DFT-r2SCAN predicts that AuCuSb2 (10-10) (space group P-3m1) (7.4 Å slab) has a work function φ of 4.40 eV.
PET-OMAD-S (machine-learned potential) gives Sc2InN3 (001) (space group Immm) (4.8 Å slab) a surface energy per unit area of 3.02 J m⁻².
DFT-PBEsol predicts that a (10-10) surface slab of NiCu2Al3 (slab thickness ca. 7 Å, Miller indices {211} referred to the underlying cubic lattice) has a work function φ of 4.40 eV.
PW91 predicts that Fe2Co3 (001) (space group I4/mmm) (21.3 Å slab) has a net magnetization of 2.14 Bohr magnetons per atom.
DFT-PBEsol gives the (010) surface of WMo4 (space group Fmmm) (4.4 Å film) a work function φ of 4.55 eV.
WC gives Mg3STe2 (11-20) (space group P-3m1) (8.0 Å slab) (remark: doubtful: it includes the strain energy of another functional's geometry) a surface energy per unit area of 0.61 J m⁻².
DFT-PBEsol gives SrCaPBr (110) (space group P4/mmm) (9.2 Å slab) a CBM depth below vacuum of 2.80 eV.
DFT-PBE predicts that FeNi2 (001) (space group I4/mmm) (10.6 Å slab) has an average nearest-neighbour interatomic distance of 2.472 Å, a film thickness measured between the outermost atomic centers of 8.706 Å and a minimum interatomic distance of 2.456 Å.
HSE06@PBE gives ZnSiN2 (11-20) (space group R3m) (6.1 Å slab) a theoretical lowest direct bandgap of 2.854 eV.
DFT-PBE gives LaLuO3 (space group P21/m) a heat of formation of -3.43 eV/atom.
DFT-PBEsol gives Cu on the Ni site (Cu_Ni) (next to 6 Al and 7 Ni) in Ni5Al3 (space group Cmmm) (doped with 20% copper and biaxially strained by -2% in the (001) plane (tetragonal {110})) a lattice parameter a of 6.449 Å, a length of lattice vector b of 7.241 Å, a c lattice constant of 3.843 Å, an average bond length at the dopant site (13 nearest neighbors) of 2.560 Å and a change in average atomic volume of 1.280 %.
DFT-PBE gives CaZrTe3 (space group Pnma) a heat of formation of -1.10 eV/atom.
DFT-PBE predicts that marcasite-type FeSe2 (space group Pnnm) has a theoretical E_gap of 0.42 eV. In experiments on it, the band gap is 0.9 eV.
rev-vdW-DF2 predicts that a two-dimensional structure of BN (space group P-6m2) (thickness 1 layer) has a theoretical E_gap of 4.38 eV. In experiments on BN (P-6m2), the optical gap is 5.83 eV (film, 1 layer, UV-vis absorption).
DFT-PBEsol predicts that SnSi4C2Ge3 (010) (space group Cm) (7.3 Å slab) has a CBM depth below vacuum of 4.64 eV.
PET-MAD-S 1.6 (machine-learned potential) predicts that TiMo (100) (space group Cmmm) (6.3 Å slab) has a surface energy per unit area of 2.72 J m⁻².
PET-MAD-S 1.6 (machine-learned potential) gives ZrB12 (001) (space group Fm-3m) (7.4 Å slab) a surface energy per unit area of 3.74 J m⁻².
HSE06@PBE predicts that a (010) surface slab of ZrO2 (approximately 8 Å thick) has a theoretical lowest direct bandgap of 3.555 eV.
HSE06@PBE gives Al2InGa3As6 (space group P31m) a theoretical E_gap of 1.16 eV.
DFT-PBE predicts that PdPtGe2 (space group Pmn21) has an electronic density of states near the Fermi level (within about 0.4 eV) of 0.299 states/eV per atom and a mixing enthalpy with respect to Pnma PtGe and Pnma PdGe of -12.73 meV/atom.
DFT-r2SCAN predicts that YB4 (100) (space group P4/mbm) (7.0 Å slab) has a work function φ of 3.71 eV. As measured, YB4 (phase not stated) has a work function of 3.45 eV (1890 K, effective work function, approximate, thermionic emission).
DFT (LDA) predicts that the neutral H interstitial (H_i) in sellaite (MgF2) (cell size N_atoms = 24) has a total spin moment per cell of 1 μ_B and a highest spin magnetic moment among all atomic sites of 0.330 μ_B.
DFT-PBEsol predicts that Hg on the Ga site (Hg_Ga) (site 2 of 2) in Ga3AlAs4 (space group P-4m2) (1-in-12 doping, with +1% equibiaxial strain parallel to (001)) (remark: doubtful) has a total spin moment per cell of 0.123 μ_B and a highest spin magnetic moment among all atomic sites of 0.010 μ_B.
RPBE predicts that PdAuSn8 (space group C222) (remark: doubtful: it includes the strain energy of another functional's geometry) has a heat of formation of -0.12 eV/atom.